Q: What does DFT (LDA) give for LaCuP (space group P63/mmc)?
A: The net magnetic moment μ is 0.00 μ_B/atom.

Q: What does G0W0@HSE06 give for Ag₃Co₂F₇ (space group No. 1) (start: HSE06)?
A: The bandgap from single-shot GW on top of HSE06 is 3.92 eV, the smallest same-spin direct gap from G0W0 on top of HSE06 is 3.92 eV, the exchange splitting of the conduction band minimum from G0W0 on top of HSE06 is 0.00 eV and the VBM spin splitting (G0W0, HSE06 starting point) is 0.00 eV.

Q: What does r²SCAN+rVV10 give for RbCd4As3 (space group R-3m)?
A: The formation energy from the elements is -0.33 eV atom⁻¹.

Task: estimate the DFT-PBE result for HfRe₂BC (space group No. 63).
Answer: cell volume per atom 12.6 Å³ per atom

Q: What does DFT-r2SCAN give for Cs3CuCoO5 (space group P1)?
A: The max. atomic moment is 2.76 Bohr magnetons, the saturation magnetic polarisation J_s is 0.00 T and the energy change from FM to the most stable non-FM ordering is -318 meV per magnetic atom.

Q: What does DFT-r2SCAN give for Sr2PdCu3 (space group P6/mmm)?
A: The volumetric mass density is 5.88 g/cc, the cohesive energy is 3.43 eV atom⁻¹ and the density of states at the Fermi level is 0.354 per eV per atom.

Task: estimate the r²SCAN+U result for AgCo(SO₄)₂ (space group No. 2).
Answer: net magnetic moment μ 0.00 μ_B/atom

Task: estimate the DFT-r2SCAN result for Mn₂CoSn (space group No. 216).
Answer: net magnetic moment μ 0.00 μ_B/atom
In experiments on Mn2CoSn (F-43m), the saturation moment per atom is 0.745 μB (polycrystal, 5 K, SQUID).

Q: What does DFT (r²SCAN) give for Li₂CrVO₄ (space group No. 166)?
A: The band gap of the r2SCAN starting point for G0W0 is 0.59 eV.

Task: estimate the HSEsol result for CsCdIn₃P₄ (space group No. 8).
Answer: cell volume per atom 26.9 Å³ per atom

Q: What does DFT-r2SCAN give for Li₂GeAs (space group No. 164)?
A: The net magnetic moment μ is 0.00 μ_B/atom.

Q: What does DFT-HSE06 give for KBeH₃ (space group No. 12)?
A: The calculated energy band gap is 5.39 eV.

Task: estimate the DFT-r2SCAN result for Ca₂ZrTe₄ (space group No. 65).
Answer: volumetric mass density 4.64 g/cc, decomposition energy (negative if stable) 46 meV per atom and cohesive energy 4.22 eV atom⁻¹

Q: What does r²SCAN+rVV10 give for RbNbBr₆ (space group No. 148)?
A: The volumetric mass density is 4.33 g/cc, the decomposition energy (negative if stable) is 12 meV per atom and the cohesive energy is 3.34 eV atom⁻¹.

Task: estimate the DFT-r2SCAN result for RbV₂HTe₂ (space group No. 123).
Answer: cell volume per atom 23.8 Å³ per atom

Q: What does DFT-r2SCAN give for CaMn2N2 (space group P42/nmc)?
A: The volumetric mass density is 4.24 g/cc, the decomposition energy (negative if stable) is 39 meV per atom and the cohesive energy is 4.38 eV atom⁻¹.

Q: What does DFT-HSE06 give for Cs₂BiCl₅ (space group No. 12)?
A: The calculated energy band gap is 4.64 eV.

Task: estimate the DFT-r2SCAN result for LiLuSn (space group No. 216) (spin polarisation off).
Answer: cell volume per atom 22.4 Å³ per atom

Q: What does r²SCAN+rVV10 give for NaSrCl₃ (space group No. 148)?
A: The net magnetic moment μ is 0.00 μ_B/atom.

Task: estimate the DFT-PBE result for GdPdTe (space group No. 216).
Answer: formation energy from the elements -0.97 eV atom⁻¹

Task: estimate the DFT-r2SCAN result for Ni9Zn7B4 (space group Cm).
Answer: formation energy from the elements -0.22 eV atom⁻¹

Task: estimate the DFT-HSE06 result for RbLiS (space group No. 198).
Answer: calculated energy band gap 3.75 eV

Task: estimate the DFT-r2SCAN result for NaZnN (space group No. 129).
Answer: calculated minimum direct band gap 0.37 eV

Q: What does DFT-r2SCAN give for CaFeNi₂B₂ (space group No. 191)?
A: The cell volume per atom is 11.1 Å³ per atom.